First-principles data

1. trigonal VSiC2 [#156], FM: PBEsol magnetic moment per atom 0.14 μB per atom
2. cubic Ca3VO4 [#221]: r2SCAN hole eff. mass (directional harmonic avg.) 3.942 m_e, largest local spin magnetic moment μ_spin 2.336 μB
3. monoclinic Zn4Se3Te [#8], uniaxial strain ∥ [010]: +3%, transverse dimensions constant: Stillinger-Weber (force field) energy relative to the unstrained structure 8.631 meV per atom, longitudinal stress in uniaxial tension (+) or compression (−) 3.673 GPa
4. TeCrO6 [Pm]: PET-OMAD-S+D3(BJ) (machine-learned potential) average volume per atom 14.4 A^3/atom
5. YSc2Al3N6 [C2/m]: PBEsol (remark: doubtful) average volume per atom 10.6 A^3/atom
6. Li2TaVO6 [C2/m]: r2SCAN0 computed smallest direct gap 4.082 eV
7. hexagonal NbWC2 [#187]: PBEsol (remark: doubtful) density of states at the Fermi energy 0.366 states/eV per atom, Fermi velocity averaged over the Fermi surface 7.023 10⁵ m/s
8. Ag3SbAs2Cl2 [Fmm2], at 3 GPa: PBEsol average volume per atom 19.6 A^3/atom
9. CsRbPdIBr5 [Imm2]: HSE06@PBE computed smallest direct gap 1.202 eV
10. trigonal MoRu2Ir2Al4 [#156], -1.5% strain applied along the [0001] axis: r2SCAN DOS within ~0.2 eV of E_F 0.731 states/eV per atom
11. TaWTe4, 2D slab: LDA+SOC DOS within ~0.2 eV of E_F 0.634 states/eV per atom
12. 10H-ZnS [#186], +1.6% isotropic strain within the (0001) plane: PBEsol computed E_gap 1.86 eV [expt.: unstrained ZnS (phase not stated): band gap 3.7 eV (bulk)]
13. hexagonal TiPt6Si6 [#191], at a pressure of 10 GPa: PBE average volume per atom 14.9 A^3/atom
14. orthorhombic Fe3CoNi [#42], -1.2% isotropic strain within the (100) plane: PBEsol spin polarization around the Fermi energy -40.23 %, largest local spin magnetic moment μ_spin 2.540 μB, energy relative to the unstrained structure 1.264 meV per atom, half-trace of the in-plane stress tensor (compression negative) -1.339 GPa
15. trigonal MgZnO2 [#156]: rigid-ion Morse (force field) average volume per atom 11.8 A^3/atom
16. tetragonal Ba2TiSnO6 [#123], at a pressure of 12 GPa: rigid-ion Morse (force field) average volume per atom 12.6 A^3/atom
17. orthorhombic YMo2Co10 [#71]: PBE unit-cell parameter a 4.670 Å, lattice parameter b 8.416 Å, c-axis length 8.426 Å
18. monoclinic In2ScAlN4 [#8]: LDA electron band mass 0.18 m_e
19. rhombohedral CdSnO3 [#155], (11-20) biaxial strain, ε_∥ = +3%, ε_⊥ = 0: PBE (remark: doubtful) energy relative to the unstrained structure 19.89 meV per atom
20. orthorhombic ZrTi3O8 [#21]: r2SCAN+rVV10 electron band mass 0.70 m_e
21. RbAgO [I4/mmm], -0.5% biaxial strain in the (100) plane: PET-OMat-S (machine-learned potential) average volume per atom 25.4 A^3/atom [expt.: unstrained RbAgO (I4/mmm): volume 23.74 Å³/atom (diffraction)]
22. In5GaTe4Se2, sheet, +2% biaxial strain in its plane: PBEsol electron affinity χ 4.23 eV
23. Sc7AlN8 [C2/m]: r2SCAN (remark: doubtful: it includes the strain energy of another functional's geometry) E_f -2.05 eV/atom
24. hexagonal TiS [#194]: PBEsol DOS within ~0.2 eV of E_F 0.548 states/eV per atom, Fermi velocity averaged over the Fermi surface 2.666 10⁵ m/s, energy difference ΔE with respect to the R-3m phase -101.2 meV per atom
25. zinc-blende SiSn: PBE computed E_gap 0.39 eV
26. cubic Tl2MgZnH6 [#225]: LDA (remark: doubtful) hole eff. mass (directional harmonic avg.) 0.675 m_e
27. tetragonal Pt2In3Ga [#115], -2% strain applied along the [100] axis: PBE DOS within ~0.2 eV of E_F 0.410 states/eV per atom, energy relative to the unstrained structure 1.894 meV per atom, longitudinal stress in uniaxial tension (+) or compression (−) -1.371 GPa
28. tetragonal ZnO [#123], +1.2% isotropic strain within the (001) plane: HSE06 (remark: doubtful: the step to a band edge, which was taken from another method's bands, may not hold here) computed smallest direct gap 3.396 eV [expt.: unstrained ZnO (wurtzite, P63mc): band gap 3.37 eV]
29. TiAl3 [Pmm2]: r2SCAN bulk modulus 109 GPa [expt.: TiAl3 (I4/mmm): bulk modulus 97 GPa (ultrasonic pulse echo)]
30. tetragonal CaPbS2 [#123]: PET-OMAD-S (machine-learned potential) bulk modulus 57 GPa
31. Cd2SeS [P-4m2]: PBE unit-cell parameter a 4.289 Å, c-axis length 6.068 Å, crystallographic density D_x 4.997 g/cm^3, mean nearest-neighbor separation 2.606 Å
32. orthorhombic MgVO3 [#63]: r2SCAN+rVV10 (remark: doubtful: it includes the strain energy of another functional's geometry) E_f -2.85 eV/atom